Simulation summary

When KY2CuS4 [Cmcm] is calculated with PET-OMAD-S (machine-learned potential), the volume is 22.0 Å³ per atom. As measured, it has a volume of 22.50 Å³/atom (diffraction). When Al$_{4}$As$_{2}$GaIn$_{5}$Sb$_{8}$ [#5] is calculated with PET-OMAD-S (machine-learned potential), the longitudinal speed of sound in a polycrystal is 3.899 km/s, the transverse speed of sound in a polycrystal is 2.119 km/s and the elastic Debye temperature is 225.8 K.